{"formula": "Pt", "xc": "AM05", "V/N [Å^3/atom]": 14.9, "expt.": "volume 15.09 Å³/atom (diffraction)"}
{"formula": "KO₃Br", "sg": "R3m, no. 160", "case": "(0001) biaxial strain, ε = -3%", "xc": "PBE+D3", "V/N [Å^3/atom]": 17.2, "expt.": "unstrained KO3Br (R3m): volume 16.95 Å³/atom (diffraction)"}